According to TASK, TiLiK2Cl6 (space group P-3m1) has a net spin moment of 0.10 μB per atom.
According to AM05, rock-salt InTe (+2.4% [111] uniaxial strain) has a V/N of 30.1 A^3/atom. As measured, unstrained InTe (Fm-3m) has a volume of 29.22 Å³/atom (diffraction).
At the LDA level, zinc-blende BeS (space group F-43m) (-1% biaxial strain in the (001) plane) shows a calculated E_g of 3.71 eV. In experiments on unstrained BeS (F-43m), the band gap is 5.5 eV.
According to optB88-vdW, Ti2Ta2Cr2C3 (space group C2/m) (on the lattice of Ti2Ta2Nb2C3) has an electronic DOS in a window of about ±0.2 eV centered on the Fermi energy of 0.576 states/eV per atom.